[DFT (LDA)] In2AsSb (space group P-4m2): bulk modulus = 52 GPa
[DFT (PBE)] TiTaFe6 (space group P63/mmc): lattice constant a = 5.163 Å, lattice constant c = 8.796 Å
[MACE-MPA-0 (machine-learned potential)] NaSrIn3P4 (space group P-43m): formation energy = -0.31 eV/atom
[DFT (PBE)] β-Si3N4 (space group P63/m), uniaxially strained by -1.6% along [0001]: hole mass (harmonic mean over directions) = 1.093 m_e, energy relative to the unstrained cell = 4.325 meV/atom, uniaxial stress, positive in tension = -8.095 GPa
[DFT (PBEsol)] In3Bi (space group Fm-3m): density of states within about 0.2 eV of the Fermi level = 0.548 states/eV per atom
[DFT (PBE)] MgZnTe2 (space group P3m1): lowest optical phonon at the zone centre (negative if imaginary) = 34.84 cm⁻¹
[PBE+D3(BJ)] Sn2PtS6 (space group P-3m1): electron effective mass = 0.42 m_e
[PET-OMat-S (machine-learned potential)] Mo2Ni3Ag3 (space group Pm), [010], [100] shear strain component = +4.5%: energy relative to the unstrained cell = 4.723 meV/atom, shear stress = 2.326 GPa
[hybrid DFT (HSE06)] ZrSn3Te8 (space group R-3m): calculated band gap = 0.00 eV
[PET-OMat-S (machine-learned potential)] VMnZn (space group Ama2): shear modulus (Hill average) = 42.72 GPa, Young's modulus (Hill average) = 114.4 GPa
[MACE-MPA-0 (machine-learned potential)] PbTiO3 (space group Imma): volume = 12.6 Å³/atom [lab value: PbTiO3 (P4mm): volume 12.67 Å³/atom (158 K, diffraction)]
[DFT (PBE)] Ta2MoN3 (space group P-62m): resistivity times mean free path, ρλ (mean over directions) = 11.53 10⁻¹⁶ Ω m², resistivity times mean free path, ρλ (in the basal plane) = 15.59 10⁻¹⁶ Ω m², resistivity times mean free path, ρλ (along c) = 7.574 10⁻¹⁶ Ω m²
[DFT (PBEsol)] LuGa2AlO6 (space group R3): lowest optical phonon at the zone centre (negative if imaginary) = 140.2 cm⁻¹
[DFT (PBE)] BiInSe3, 2D sheet: ionization potential = 6.07 eV
[PET-MAD-S 1.6 (machine-learned potential)] VMoCo2Si2 (space group Pmn21), +1.5% (001) biaxial strain, out-of-plane dimension fixed: energy relative to the unstrained cell = 8.394 meV/atom, mean in-plane stress, positive in tension = 7.212 GPa
[PBE+D4] wurtzite AlN (space group P63mc), +1.5% isotropic strain within the (0001) plane: calculated smallest direct gap = 3.980 eV [lab value: unstrained AlN (wurtzite, P63mc): band gap 6.2 eV (300 K, direct)]